Calculated properties

| Compound | Symmetry | expt. | Theory | Atomic volume [A^3/atom] |
|---|---|---|---|---|
| Pb2Mg(BO3)2 | C2/m | - | DFT-r2SCAN | 11.8 |
| SrPdGa2Si | Imm2, No. 44 | - | DFT-r2SCAN | 19.4 |
| Cs2U(BO3)2 | R-3m | - | r2SCAN+U | 16.9 |
| Ca2MgZn16 | R3m, No. 160 | - | DFT-r2SCAN | 16.1 |
| Sr3Mg7Zn2 | R-3m, No. 166 | - | DFT-r2SCAN | 27.6 |
| Y4ZnSi3 | Pmm2, No. 25 | - | DFT-r2SCAN | 22.3 |
| RbLiCuBr4 | P-1, No. 2 | - | r2SCAN+rVV10 | 28.9 |
| ammonium hexafluorotitanate(IV) ((NH4)2TiF6) | P-3m1, No. 164 | volume 8.39 Å³/atom (diffraction) | r2SCAN+rVV10 | 8.1 |
| BaAuIn | P-6m2, No. 187 | - | DFT-r2SCAN | 31.2 |
| CaPbGeCl6 | P42nm | - | r2SCAN+rVV10 | 28.9 |
| AgAu4Zn2Si | R-3m, No. 166 | - | DFT-r2SCAN | 16.9 |
| Rh4SiB | C2/c, No. 15 | - | DFT-r2SCAN | 13.2 |
| La5CoIrAu2 | Cmc21, No. 36 | - | DFT-r2SCAN | 27.5 |
| Na4Ca2SiAs4 | Cc | - | r2SCAN+rVV10 | 24.3 |
| NbVPt6 | P4/mmm, No. 123 | - | DFT-r2SCAN | 15.3 |
| C12H20N4O2 | P-1, No. 2 | - | r2SCAN+rVV10 | 8.0 |
| La4RuRh2 | C2/m, No. 12 | - | DFT-r2SCAN | 25.7 |
| Ti6Sn2C | Fm-3m, No. 225 | - | DFT-r2SCAN | 16.3 |
| FeVTe2 | P21/c, No. 14 | - | r2SCAN+rVV10 | 23.8 |
| Ca3Ag4Ga2 | C2/m, No. 12 | - | DFT-r2SCAN | 22.7 |
| Na2CeYTe4 | P2/m, No. 10 | - | r2SCAN+rVV10 | 32.3 |
| ScAg3Al2 | P63/mmc | - | DFT-r2SCAN | 17.5 |
| Sr5Pt2In | I4/mcm, No. 140 | - | DFT-r2SCAN | 33.0 |
| Y4Ni3Ag | Pmm2, No. 25 | - | DFT-r2SCAN | 21.1 |